{"formula": "In2SiO5", "sg": "Pnma", "case": "on the lattice of Y2SiO5", "xc": "r2SCAN", "calculated band gap [eV]": 2.1}
{"formula": "NiTa2Cl12", "sg": "P-1", "case": "-3.6% uniaxial strain along [100]", "xc": "B1WC", "calculated band gap [eV]": 3.1}
{"formula": "In₂AgCuBa₄O₈", "sg": "I4/mmm, #139", "xc": "MACE-MPA-0 (machine-learned potential)", "lowest Γ-point phonon frequency excluding acoustic modes (imaginary reported as negative) [1/cm]": -50.38}
{"formula": "Mo₂Y₅O₁₂", "sg": "C2/m, #12", "case": "+1.5% [100] uniaxial strain", "xc": "r2SCAN", "atomic volume [Å3/atom]": 13, "measured": "unstrained Mo2Y5O12 (C2/m): volume = 13.10 Å³/atom (diffraction)"}
{"formula": "Mo₄Ta₃", "sg": "I4/mmm, #139", "xc": "HSE06", "calculated band gap [eV]": 0.0}
{"formula": "Mn₂HfAs₂", "sg": "I4/mmm, #139", "case": "-1% (110) biaxial strain", "xc": "MS1", "DOS within ~0.2 eV of EF [states/eV per atom]": 0.676}
{"formula": "SnZnCu₂S₄", "sg": "I-4, #82", "case": "at 4 GPa", "xc": "PBEsol", "remark": "doubtful: the gap is so narrow that the bands may be inverted", "CBM effective mass [m0]": 0.07}
{"formula": "Ag2GeTe3", "sg": "Cmc21", "xc": "MVS", "calculated band gap [eV]": 0.8, "measured": "Ag2GeTe3 (phase not stated): band gap = 0.25 eV (existence of the compound disputed)"}
{"formula": "CuMo₂Ti", "sg": "P4mm, #99", "xc": "vdW-DF3-opt2", "DOS within ~0.2 eV of EF [states/eV per atom]": 0.907, "mean Fermi speed [10⁵ m/s]": 2.523}
{"formula": "Cu₆AgNi", "sg": "P2/m, #10", "case": "at 7.5 GPa", "xc": "HSE06", "atomic volume [Å3/atom]": 12}
{"formula": "PdLa₂", "sg": "Pnma, #62", "xc": "mBEEF", "atomic volume [Å3/atom]": 29}
{"formula": "Ti3S4SeTe", "sg": "P3m1", "case": "at 4 GPa", "xc": "LDA", "atomic volume [Å3/atom]": 18}